First-principles data

monoclinic Hf<sub>2</sub>Ti<sub>3</sub>B<sub>2</sub>C<sub>3</sub> in Cm, biaxially strained by +1% in the (010) plane by PET-OMat-S (machine-learned potential) => mean atomic volume 11.9 Å³ per atom
cubic LiSrTiH<sub>6</sub> in F-43m, [111] axis strained uniaxially by -1% by RPBE => maximum site-projected spin moment 0.722 μ_B
cubic Sr<sub>2</sub>MoReO<sub>6</sub> in Fm-3m by MACE-MPA-0 (machine-learned potential) => incompressibility 160 GPa
tetragonal Sr<sub>2</sub>TiSnO<sub>6</sub> in P4/mmm, at 4 GPa by PBE+U (remark: doubtful) => m<sub>h</sub>* (harmonic average over directions) 1.066 m₀
rhombohedral VAlO<sub>3</sub> in R3c, ferromagnetic (10-10) sheets with alternating magnetization by PBE => density 4.398 g cm⁻³, average nearest-neighbor distance 1.894 Å
orthorhombic TiWAl<sub>4</sub> in F222 by PBE => a 5.022 Å, lattice constant b 8.394 Å, cell length c 9.113 Å, density 5.872 g cm⁻³, average nearest-neighbor distance 2.689 Å
cubic Y<sub>4</sub>PSe<sub>3</sub> in Pm-3m by PBE => mean atomic volume 23.7 Å³ per atom
Cd5Zn3Se8 in Cm by Stillinger-Weber (force field) (remark: without LO-TO splitting) => top zone-centre optical mode 312 cm-1
monoclinic ordered Sc<sub>0.6</sub>Ga<sub>0.4</sub>N in C2/m by PBEsol => minimum first-shell distance around Sc 2.145 Å, maximum first-shell bond length around scandium 2.259 Å
NaLiAs2F12 in R-3m, at 3 GPa by PBE => relative volume change -8.194 %
monoclinic CsAuBr2Cl in Cm, pressure: 1 GPa by PBEsol => maximum first-shell bond length around chlorine 2.366 Å, relative volume change -4.812 %
trigonal ordered In<sub>0.5</sub>Ga<sub>0.5</sub>Sb in P3m1, at 0.5 GPa by PBEsol0 => calculated band gap E<sub>g</sub> 0.00 eV [expt.: In0.5Ga0.5Sb (alloy, F-43m) at ambient pressure: band gap = 0.34 eV]
tetragonal BaPbZr<sub>2</sub>O<sub>6</sub> in P4/mmm, biaxially strained by -1% in the (001) plane by PET-OMAD-S (machine-learned potential) => mean atomic volume 14.2 Å³ per atom
trigonal CrNiTe<sub>2</sub> in P-3m1 by PBEsol => enthalpy of formation -0.10 eV atom⁻¹
cubic AsTe in Fm-3m, biaxially strained by -0.5% in the (001) plane by rev-vdW-DF2 => density of states within about 0.2 eV of the Fermi energy 0.562 states/eV per atom, Fermi velocity averaged over the Fermi surface 14.48 10⁵ m/s, strain energy per atom 0.684 meV/atom, mean in-plane normal stress in the tension-positive convention -0.813 GPa
HfNb2N3 in P-3m1 by PBE => enthalpy of formation -1.23 eV atom⁻¹
1T-stannic selenide in P-3m1, [1-100]–[11-20] shear strain: +4.5% by PBE+D3 (remark: without LO-TO splitting) => top zone-centre optical mode 238 cm-1
trigonal Ag<sub>2</sub>InScO<sub>4</sub> in P-3m1, (0001) in-plane biaxial strain of +2%, no out-of-plane cell relaxation by PBEsol => average nearest-neighbor distance 2.096 Å, minimum first-shell distance around Ag 2.067 Å, maximum first-shell bond length around silver 2.084 Å
orthorhombic ordered PbS<sub>0.25</sub>Se<sub>0.75</sub> in Pmm2 by HSE06@PBE => calculated direct gap E<sub>g</sub>,dir 0.633 eV
monoclinic SnGe<sub>2</sub>SiO<sub>8</sub> in C2/m by PBEsol (remark: without LO-TO splitting) => top zone-centre optical mode 816 cm-1
tetragonal neodymium copper oxide in I4/mmm by PBEsol => density of states within about 0.2 eV of the Fermi energy 1.673 states/eV per atom, DOS spin polarization near E<sub>F</sub> 95.52 %, maximum site-projected spin moment 2.721 μ_B [expt.: ordered moment = 1.3 μB (for Nd, roughly, at 0.4 K, by neutron scattering, on a single crystal)]
tetragonal ThRh<sub>2</sub>Si<sub>2</sub> in I4/mmm, (100) in-plane biaxial strain of +2.4%, no out-of-plane cell relaxation by PET-OMat-S (machine-learned potential) => strain energy per atom 20.54 meV/atom, mean in-plane normal stress in the tension-positive convention 7.497 GPa
Sn<sub>3</sub>BiSb<sub>5</sub>Te<sub>12</sub>, two-dimensional structure by r²SCAN+rVV10 (remark: doubtful: it includes the strain energy of another functional's geometry) => enthalpy of formation -0.14 eV atom⁻¹
rhombohedral Hf<sub>2</sub>Ta<sub>3</sub>C<sub>5</sub> in R-3m, biaxially strained by +1% in the (0001) plane by PBEsol => density of states within about 0.2 eV of the Fermi energy 0.278 states/eV per atom, strain energy per atom 4.334 meV/atom, mean in-plane normal stress in the tension-positive convention 6.026 GPa
tetragonal LaYPt<sub>4</sub>Pb<sub>4</sub> in P4mm by PBEsol => mean atomic volume 23.8 Å³ per atom
BaMnO2S in P4/mmm by RPBE => density of states within about 0.2 eV of the Fermi energy 0.647 states/eV per atom, DOS spin polarization near E<sub>F</sub> 32.73 %, maximum site-projected spin moment 3.238 μ_B
zinc-blende CdS in F-43m by PBEsol => mean atomic volume 24.8 Å³ per atom [expt.: volume = 24.81 Å³/atom (diffraction)]
trigonal ordered Sn<sub>0.375</sub>Ge<sub>0.625</sub> in P3m1, biaxially strained by -0.5% in the (0001) plane by PET-OMat-S (machine-learned potential) => mean atomic volume 28.3 Å³ per atom
trigonal TaSi<sub>5</sub>C<sub>5</sub>Sn in P3m1 by PBEsol => density of states within about 0.4 eV of the Fermi energy 0.274 states/eV per atom
cubic lead titanium oxide in Pm-3m, at 20 GPa by r²SCAN => calculated band gap E<sub>g</sub> 1.78 eV
trigonal GeTaCSn in P3m1 by revPBE => density of states within about 0.2 eV of the Fermi energy 0.637 states/eV per atom
La2FeGaO6 in P4/mmm by r²SCAN (remark: doubtful: it includes the strain energy of another functional's geometry) => enthalpy of formation -2.77 eV atom⁻¹